First-principles data

orthorhombic CeTaO4; DFT-HSE06; computed band gap E_g: 2.98 eV
BeVO2(AsO4) [P1]; DFT-r2SCAN; computed band gap E_g: 1.81 eV
CsSrSb [P4/nmm]; HSEsol; computed band gap E_g: 1.92 eV
CeFe2B2C [I4/mmm]; DFT-r2SCAN; computed band gap E_g: 0.00 eV
Mg5Ni2O8 [Immm]; DFT-r2SCAN; computed band gap E_g: 0.92 eV
Na4CdS3 [Imm2]; GW (G0W0 from r2SCAN); computed band gap E_g: 3.85 eV
Cs3Ag2AuSb2 [C2/m]; DFT-HSE06; computed band gap E_g: 1.78 eV
KAgO2 [Cmcm]; DFT-PBE; computed band gap E_g: 1.02 eV
FeRhO4 [Cmmm]; DFT-r2SCAN; computed band gap E_g: 0.00 eV
CsBaTaO4 [Pnma]; HSEsol; computed band gap E_g: 5.99 eV
RhSbO4 [Cmmm]; DFT-r2SCAN; computed band gap E_g: 0.00 eV
KSc(SO4)2 [P-3]; an optimally tuned hybrid; computed band gap E_g: 9.34 eV
Cs2KRuF6 [Fm-3m]; DFT-r2SCAN; computed band gap E_g: 0.80 eV
CsBaCl3 [I4/mcm]; r2SCAN+rVV10; computed band gap E_g: 5.50 eV
Ca2CdAs2 [Cmc21]; DFT-HSE06; computed band gap E_g: 1.63 eV; vs measured: band gap = 1.0 eV (UV/vis absorption)
CuMnBr4 [I-4]; DFT-HSE06; computed band gap E_g: 1.92 eV
K2S2 [P63/mmc]; HSEsol; computed band gap E_g: 2.64 eV
LuFeO3 [R3c]; r2SCAN+U; computed band gap E_g: 2.99 eV; vs measured: LuFeO3 (orthorhombic): optical gap = 2.06 eV (powder, direct, UV-vis Tauc plot)
La3Zn3SbSi2O14 [P321]; DFT-HSE06; computed band gap E_g: 5.29 eV
PdTeCl [C2/m]; r2SCAN+rVV10; computed band gap E_g: 0.82 eV
Cs2LiScBr6 [P-3m1]; DFT-HSE06; computed band gap E_g: 4.45 eV
NbPdP8 [P-1]; DFT-r2SCAN; computed band gap E_g: 0.00 eV
V3Be2 [P4/mbm]; DFT-r2SCAN; computed band gap E_g: 0.00 eV
Tl2BeSe4 [I-42m]; r2SCAN+rVV10; computed band gap E_g: 0.64 eV
Pb2ZnWO6 [Pmn21]; DFT-HSE06; computed band gap E_g: 3.66 eV
Tm2MgPt2 [P4/mbm]; DFT-PBE (remark: 4f levels left out); computed band gap E_g: 0.00 eV
Li5Mg3MoO8F [P1]; DFT-r2SCAN; computed band gap E_g: 2.50 eV
NiWF6 [R-3]; r2SCAN+U; computed band gap E_g: 2.30 eV
BiCuOS [P4/nmm]; HSE06+D3; computed band gap E_g: 1.63 eV; vs measured: optical gap = 1.1 eV (powder, 298 K, approximate, optical absorption spectroscopy)
Fe7ZnC [I-4m2]; DFT-r2SCAN; computed band gap E_g: 0.00 eV
Li3PS4 [Pmc21]; DD-r2SCANH; computed band gap E_g: 4.96 eV
RbK3Pt2Te4 [Cm]; DFT-HSE06; computed band gap E_g: 1.93 eV